Computed values

Compound, Space group, System, experiment, Theory, Remark, Result
Cs3PtO2, P42/mnm, -, -, MACE-MPA-0 (machine-learned potential), -, C44 3.39 GPa
gallium mononitride, P6₃/mmc, P63/mmc before relaxation, "GaN (hexagonal, P63mc): electronic permittivity 5.35 (298 K)", DFT (PBE), doubtful, "relative permittivity εr (electronic contribution, averaged over directions) 6.670"
NaCl-type vanadium monohydride, -, -, -, SevenNet-0 (machine-learned potential), -, formation energy from the elements -0.21 eV per atom
bcc elemental iron, -, +2.4% [001] uniaxial strain, unstrained Fe (Im-3m): volume 11.78 Å³/atom (diffraction), DFT (PBEsol), -, volume per atom 10.9 Å^3/atom
TiPtSe2Te2, -, "sheet, +4% uniaxial strain along a shortest lattice vector, other dimensions held", -, DFT (PBEsol), doubtful, work function φ 4.41 eV
TiMo2Co2Si3, Cmcm, at 4 GPa, -, DFT (PBE), -, volume per atom 13.1 Å^3/atom
ordered Ga₀.₅Al₀.₅As₀.₅Sb₀.₅, I2₁2₁2₁, -, -, DFT-LDA, -, volume per atom 25.0 Å^3/atom
W2MoReS8, P-6m2, +4.5% shear strain between [1-100] and [11-20], -, optB88-vdW, -, computed E_gap 0.00 eV
AsNb₃P₂, Cm, ε_biax = +4.5% in the (001) plane, -, LAK, -, DOS within ~0.4 eV of EF 0.240 states/eV per atom
Be₂HgSeTe₂, I-4m2, -, -, HSE03, -, computed E_gap 1.23 eV
BiCoMn, Pnma, -, -, r2SCAN+rVV10, -, DOS within ~0.4 eV of EF 0.537 states/eV per atom; spin polarization near EF -10.44 %; maximum local spin moment 3.749 μB
ordered Ga₀.₂₅Al₀.₇₅N, P3m1, -, -, PET-MAD-S 1.6+D3(BJ) (machine-learned potential), without LO-TO splitting, highest-frequency Γ mode without LO–TO splitting 824 1/cm
ordered Hf₀.₅Ti₀.₅Si₀.₅Ge₀.₅, Pmm2, P = 6 GPa, -, MACE-MPA-0 (machine-learned potential), -, volume per atom 16.2 Å^3/atom
GeSiO4, Cmmm, +4.5% shear strain between [010] and [100], -, rigid-ion Morse (force field), -, total energy per atom referenced to zero strain 8.225 meV atom⁻¹; τ_shear 6.544 GPa
GeMoSi, I4mm, -, -, r2SCAN meta-GGA, -, total DOS at the Fermi energy 0.075 states/eV per atom
ordered Zr₀.₂₅Ti₀.₇₅N, Cmmm, -, -, HSE03, -, computed E_gap 0.00 eV
GeNiPtSi, P2₁/m, -, -, PET-OMat-S (machine-learned potential), -, volume per atom 14.7 Å^3/atom
I₂PPbSc, P-6m2, -, -, r2SCAN+rVV10, -, crystallographic density Dx 4.543 g cm⁻³; mean nearest-neighbour distance 2.944 Å; lattice parameter along the a axis 4.304 Å; lattice constant c 12.23 Å; mean distance between the scandium site and the 3 closest atoms 2.485 Å
GdNaO₂, I4₁/amd, -, -, r2SCAN meta-GGA, -, total magnetic moment per atom 1.75 μB/atom
barium ferroniobate, P4/mmm, ε_biax = -3% in the (001) plane, -, revTPSS, not the ground state, DOS within ~0.2 eV of EF 0.209 states/eV per atom; spin polarization near EF -44.34 %; maximum local spin moment 3.226 μB
AlB2-type chromium diboride, -, P = 4 GPa, -, r2SCAN meta-GGA, -, total magnetic moment per atom 0.66 μB/atom
YScGaN3, Imm2, -, -, MS2, -, electron effective mass 0.36 m₀
GaBN2, P-6m2, -, -, rev-vdW-DF2, -, computed E_gap 1.46 eV
AlGaO₃, R3, -, -, MACE-MPA-0+D3(BJ) (machine-learned potential), -, formation energy from the elements -2.66 eV per atom